## ScSe in P6₃/mmc
rev-vdW-DF2 results
theoretical band gap: 0.00 eV

## CsMg₃ZnBiAs₂ in Pmm2
HSE06 results
theoretical band gap: 1.03 eV

## Ti₂AlSi₂ in Immm
r2SCAN results
theoretical band gap: 0.00 eV

## Ba3SrO4 in Amm2
DD-r2SCANH results
theoretical band gap: 4.14 eV

## KLi₂IrH₆ in P3̄m1
DSH results
theoretical band gap: 5.25 eV

## B₄NP₂Sb in Pmm2
PBEsol results
theoretical band gap: 0.00 eV

## Sr₄Sn₃Si in Pmm2
optPBE-vdW results
theoretical band gap: 0.00 eV

## CS₂ in Pbcn
DD-r2SCANH results
theoretical band gap: 5.63 eV

## Y₃Sc₃RhPbSi in P6̄, ε_biax = -3.6% in the (0001) plane
AM05 results
theoretical band gap: 0.00 eV

## La₃TiSb₅ in P6₃/mcm
PBEsol+DMFT results
theoretical band gap: 0.00 eV

## HgZn₅Se₂Te₄ in P3m1
SCAN results
remark: doubtful: the gap is so narrow that the bands may be crossed or inverted
theoretical band gap: 0.09 eV

## Si₂H₂Cl₄ in P2₁/c, at 4 GPa
r2SCAN+rVV10 results
theoretical band gap: 4.62 eV

## wurtzite BP in P6₃mc, applied [11̄00]–[112̄0] shear of +2.25%
PBE0-1/3 results
theoretical band gap: 2.76 eV
lab value: unstrained BP (F-43m): band gap 2.0 eV (298 K)

## HfZrIr₂Co₂Cd₂ in P4̄m2, lattice parameters set to HfZrIr₂Co₂In₂ values
HSE06 results
theoretical band gap: 0.00 eV

## chalcopyrite ZnSnN2 in I-42d
B3PW91 results
theoretical band gap: 1.45 eV

## ilmenite CdTiO₃
r2SCAN results
theoretical band gap: 3.52 eV
lab value: CdTiO3 (R-3): band gap 4.03 eV (film, 174.85 nm, UV-Vis transmission)

## Mg₂Zn₃S₄Te in R3m
LDA results
theoretical band gap: 0.20 eV

## C₅H₅NSe₃ in P1̄, lattice parameters set to C₅H₅NTe₃ values
rVV10 results
theoretical band gap: 0.75 eV

## CoNi5 in P2/m, +1% biaxial strain in the (100) plane
PBEsol+DMFT results
theoretical band gap: 0.00 eV

## KCdCrBr₆ in P312, ε_biax = +0.5% in the (0001) plane
DD-PBE0 results
theoretical band gap: 4.12 eV

## CdSn3O4 in I4mm
HSE06+D3(BJ) results
theoretical band gap: 0.86 eV

## Ga₇P₅Sb₂ in R3m, lattice parameters set to In₇P₅Sb₂ values
HSE06 results
theoretical band gap: 0.00 eV

## AgLiWO₄ in I4̄, lattice parameters set to NaLiWO₄ values
GW (G0W0 from HSE06) results
theoretical band gap: 5.02 eV

## Sn₃S in Pmm2, ε_biax = +3% in the (001) plane
HSE06 results
theoretical band gap: 0.00 eV

## Pd3TaTeSe7 in Pm, +1.2% uniaxial strain along [001]
HSE06+D3(BJ) results
theoretical band gap: 0.00 eV

## C20H17ClN2O4 in P1, at 2 GPa
GW (G0W0 from r2SCAN) results
theoretical band gap: 5.40 eV

## Y₃Al₃In₂N₈ in P2/m, lattice parameters set to Y₃Sc₃In₂N₈ values
r2SCAN results
theoretical band gap: 1.97 eV

## C₈H₃₂B₆CrO₂ in P2₁/c, at 1.5 GPa
r2SCAN+rVV10 results
remark: not the ground state; doubtful: the cells may be in different spin or electronic states, so their differences needn't come from the stated change
theoretical band gap: 1.62 eV

## davemaoite (CaSiO₃) in Pm3̄m, at 3 GPa
AM05 results
theoretical band gap: 4.15 eV

## KNiRhCl₆ in P3̄1c
PBEsol results
theoretical band gap: 1.23 eV

## KNa₅As₂ in Immm
BEEF-vdW results
theoretical band gap: 0.00 eV

## HgCd₇S₆Se₂ in P3m1
PBEsol results
theoretical band gap: 0.46 eV